We ran MACE-MPA-0 (machine-learned potential) on Pb4CdS4Te [I4/m] (+0.5% uniaxial strain along [100]) and found that its volume is 28.0 Å³ per atom.
We ran rev-vdW-DF2 on MoReTe4 [P-6m2] (remark: doubtful: the average over energy may be far from the value at the Fermi level itself, and can even change the other way) and found that its density of states within about 0.2 eV of the Fermi energy is 0.667 states/eV per atom.
When In7Te10 [R32] is calculated with TM, the calculated band gap is 1.21 eV.
When Si2C3 [Imma] is calculated with HISS, the density of states within about 0.2 eV of the Fermi energy is 0.142 states/eV per atom.
We ran PBEsol on SnZrSi4CGe5 [R3] and found that its volume is 19.5 Å³ per atom.
We ran SOGGA on Cu4Zn2Ni [R3m] and found that its density of states within about 0.2 eV of the Fermi energy is 0.441 states/eV per atom.
When K4Cd4As2BiSb [I4mm] is calculated with HSE06, the calculated band gap is 0.55 eV.
When AlKTe2 [P42/m] is calculated with r²SCAN+D3(BJ) (remark: doubtful: it includes the strain energy of another functional's geometry), the ΔE (vs. C2/c phase) is 76.00 meV/atom.
When AgAu6In2 [C2/m] is calculated with HSE06 (remark: doubtful: it includes the strain energy of another functional's geometry), the ΔE_f is -0.14 eV per atom.
When bismuth(III) bromide [R-3] is calculated with LDA (VWN), the electron effective mass m* is 0.69 m_e.
When MgHg2Zn2Te5 [R3m] (R3m order with 21% unlike pairs) is calculated with r²SCAN, the ΔE_f is -0.49 eV per atom.
When Si4CSn3 [Pmm2] (+2% biaxial strain in the (001) plane) is calculated with r²SCAN, the cell length a is 4.011 Å, the b-axis lattice constant is 8.150 Å, the c-axis length is 5.493 Å, the D_calc is 4.443 g/cm^3, the average nearest-neighbor distance is 2.273 Å and the smallest first-neighbour distance of silicon is 1.924 Å.
We ran PBEsol on InAlMgGeO6 [R3] and found that its calculated lowest direct band-gap energy E_dir is 3.196 eV.
We ran r²SCAN on Ti2Ru7 [Fmmm] and found that its D_calc is 10.19 g/cm^3, its average nearest-neighbor distance is 2.503 Å, its cell length a is 4.636 Å, its b-axis lattice constant is 9.057 Å, its c-axis length is 12.47 Å and its mean radius of the first coordination shell around the ruthenium site is 2.734 Å.
When Pt2RhCoAl4 [Cmmm] is calculated with SevenNet-l3i5 (machine-learned potential), the ΔE_f is -0.93 eV per atom.
When Al6Zn6ScY2 [Fmmm] (+1.2% uniaxial strain along [001]) is calculated with r²SCAN, the cell length a is 5.684 Å, the b-axis lattice constant is 10.94 Å, the c-axis length is 17.27 Å, the D_calc is 4.805 g/cm^3, the average nearest-neighbor distance is 2.577 Å and the smallest first-neighbour distance of yttrium is 3.078 Å.
We ran MACE-MPA-0 (machine-learned potential) on Sr2Si3O8 [C2/m] and found that its ΔE_f is -2.91 eV per atom.
When Cd4GeSiO8 [P2/m] (+2.4% biaxial strain in the (010) plane) is calculated with PET-MAD-S 1.6 (machine-learned potential), the energy difference ΔE with respect to the unstrained lattice is 14.48 meV/atom and the average in-plane normal stress (+ tensile, − compressive) is 8.368 GPa.
When Hg4CdMgS6 [Cm] (-0.8% uniaxial strain along [100]) is calculated with r²SCAN, the electron effective mass m* is 0.10 m_e.
When Hf3RhMn2Al3 [P-62m] is calculated with r²SCAN+rVV10, the ΔE_f is -0.49 eV per atom.
When C2H4N4 [P21/c] (at 1.5 GPa) is calculated with optB88-vdW (remark: doubtful), the electron effective mass m* is 1.33 m_e.
When chalcopyrite CuBS2 is calculated with r²SCAN, the volume is 14.0 Å³ per atom.
When TiHfSiGe [P21/m] (+1.6% biaxial strain in the (001) plane) is calculated with r²SCAN, the d_max from Si to its first coordination shell is 2.847 Å and the ε_zz (z normal to the (001) plane) is -1.409 %.
We ran SevenNet-l3i5 (machine-learned potential) on MgCu2-type Ni2Y and found that its volume is 15.4 Å³ per atom. As measured, Ni2Y (Fd-3m) has a volume of 15.43 Å³/atom (diffraction).
When Nb2CrHfC4 [C2/m] is calculated with PBEsol, the magnetization M is 0.22 μB per atom.
When CdPb3SSe3 [Imm2] is calculated with HSE06, the calculated band gap is 1.34 eV.
When Zn4Co5Ta [P4/mmm] is calculated with PBEsol, the lowest zone-center optical phonon frequency (negative if imaginary) is 73.43 cm^-1.
When Si7C [Pm] (+3% biaxial strain in the (100) plane) is calculated with rSCAN, the density of states within about 0.2 eV of the Fermi energy is 0.050 states/eV per atom.
We ran r²SCAN on Ta6CrMo5 [Immm] (-1.5% biaxial strain in the (010) plane) and found that its cell length a is 4.450 Å, its b-axis lattice constant is 6.480 Å, its c-axis length is 13.37 Å, its D_calc is 13.93 g/cm^3, its average nearest-neighbor distance is 2.734 Å and its smallest first-neighbour distance of chromium is 2.729 Å.
When zirconium dodecaboride [Fm-3m] is calculated with HSE06, the ΔE_f is -0.22 eV per atom.
When Al2Ta5W [P-4m2] is calculated with EAM (force field), the elastic modulus C44 is 41.54 GPa, the Poisson's ratio from the Hill-averaged bulk and shear moduli is 0.343, the polycrystalline longitudinal sound velocity is 4.399 km s⁻¹, the S-wave velocity of the polycrystalline material is 2.150 km s⁻¹ and the Debye temperature from elastic constants is 273.1 K.
We ran PBEsol on barium molybdate(VI) [I41/a] (at 16 GPa) and found that its electron effective mass m* is 1.87 m_e.